Calculations on a nitrogen-for-oxygen substitution in ordered BaZr0.5Ti0.5O3 (Fm-3m) (1-in-24 replacement) with r²SCAN+D3(BJ) yield a theoretical maximum gap around the Fermi energy of 1.810 eV and a theoretical energy gap between occupied and unoccupied states of 0.000 eV. Experiment gives undoped BaZr0.5Ti0.5O3 (alloy, Pm-3m) a band gap of 3.3 eV (diffuse reflectance). With PET-OMat-S (machine-learned potential), we obtain for γ-P3N5 (Imm2) a formation enthalpy of -0.27 eV atom⁻¹. Experiment gives P3N5 (phase not stated) a formation enthalpy of -71.4 kcal/mol (298 K). With DFT (PBEsol), we obtain for O4TiW (Pmma) a mean density of states in a window of roughly ±0.4 eV centred on EF of 0.345 states/eV per atom. With DFT (PBE), we obtain for As2SbSn3 (Immm) a calculated density of 6.621 g/cm^3, a mean nearest-neighbour (NN) spacing of 2.904 angstrom, a lattice parameter along the a axis of 4.186 angstrom, a b-axis lattice constant of 5.963 angstrom, a lattice parameter c of 12.62 angstrom and a mean separation ⟨d⟩ between arsenic and its 6 closest neighbors of 2.937 angstrom.